Calculated properties

compound, space group, experiment, theory, cell volume per atom [Å3/atom]
Cu3O4, Pnnm, -, r2SCAN meta-GGA, 11
AgSbS2, Fd-3m, AgSbS2 (C2/c): volume 23.17 Å³/atom (diffraction), r2SCAN meta-GGA, 21
trigonal HgSe, "P-3m1, trigonal", HgSe (F-43m): volume 28.15 Å³/atom (diffraction), r2SCAN+D4, 28
monoclinic Cu2MnHfS4, "Pc, monoclinic", -, r2SCAN+rVV10, 18
monoclinic BaSc2Sn3, "C2/m, monoclinic", -, r2SCAN meta-GGA, 30
orthorhombic ZnSn2Sb2, "Imma, orthorhombic", -, r2SCAN+rVV10, 32
tetragonal KAu2As, "I-42d, tetragonal", -, r2SCAN+rVV10, 31
monoclinic CuMgMo2N3, "Pm, monoclinic", -, r2SCAN meta-GGA, 10
Tl2MoO6, P21/c, -, r2SCAN meta-GGA, 13
fluorite-type BaCl2, -, volume 32.95 Å³/atom (diffraction), r2SCAN meta-GGA, 33
tetragonal NbMn6Al6Si8, "I4mm, tetragonal", -, r2SCAN meta-GGA, 12
triclinic BaBe5P4, "P-1, triclinic", -, r2SCAN meta-GGA, 16
BaFe2O4, I41/a, BaFe2O4 (Cmc21): volume 15.47 Å³/atom (diffraction), r2SCAN meta-GGA, 14
orthorhombic PtVO2, "Cmc2_1, orthorhombic", -, r2SCAN+U, 12
monoclinic Ba2NiPdO4, "P2_1/m, monoclinic", -, r2SCAN meta-GGA, 17
orthorhombic Bi2ZrO5, "Pnma, orthorhombic", -, r2SCAN+rVV10, 14